NiPt2Se3 (P4_2/mbc, No. 135) / HSE06 / atomic volume 19.0 A^3/atom
YTe (P63/mmc) / r2SCAN+rVV10 / atomic volume 29.3 A^3/atom; vs experiment: YTe (Fm-3m): volume = 28.57 Å³/atom (diffraction)
Na2ScIn3Te6 (I4/mcm, No. 140) / r2SCAN+rVV10 / atomic volume 31.6 A^3/atom
Rb2Mg3Te4 (Ibam, No. 72) / r2SCAN+rVV10 / atomic volume 35.5 A^3/atom
NaMoO2 (P6_3/mmc, No. 194) / r2SCAN+U / atomic volume 11.8 A^3/atom
GeSi (P-6m2, No. 187) / HSE06 / atomic volume 21.4 A^3/atom
Nb3Te4 (P63/m) / r2SCAN+rVV10 / atomic volume 26.0 A^3/atom; vs experiment: volume = 25.69 Å³/atom (diffraction)
diamond cubic Si / r²SCAN / atomic volume 20.2 A^3/atom; vs experiment: volume = 20.02 Å³/atom (diffraction)